At the HSE06 level, a (100)-oriented Ag2Al2SSe3 surface [C2, monoclinic] (thickness t = 10.8 Å) shows an E_vac − E_CBM of 4.2 eV. At the r2SCAN level, Ca3Ag3PSb2 [P-62m] shows an E_f of -0.8 eV per atom. According to HSE06, Co2C (dicobalt carbide) [Pnnm, orthorhombic] has a calculated Eg of 0.0 eV. At the PBEsol level, cubic double perovskite strontium aluminum niobate shows a unit-cell edge length a of 7.765 Å. When Sr2AlNbO6 (Fm-3m) is measured, a = 7.779 Å (295 K, X-ray powder diffraction).